DFT results

Calculations on YSc2N3 (P-3m1) with r2SCAN yield a calculated E_gap of 0.3 eV.

With AM05, we obtain for FeCoPd (P3m1) (+2% axial strain along [0001] at fixed cross-section) a calculated E_gap of 0.0 eV.

In the lab, ZnS0.2Se0.8 (P63mc) shows a band gap of 2.84 eV (nanostructure, UV-vis absorption edge). With PBE+D3(BJ), we obtain for Zn5SSe4 (R3m) (-0.5% biaxial strain in the (0001) plane) a calculated E_gap of 1.4 eV.

Measurements on SiC (4H, P63mc) at ambient pressure find a band gap of 3.26 eV (below 5 K). With PBE, we obtain for 4H-SiC (at a pressure of 12 GPa) a calculated E_gap of 2.2 eV.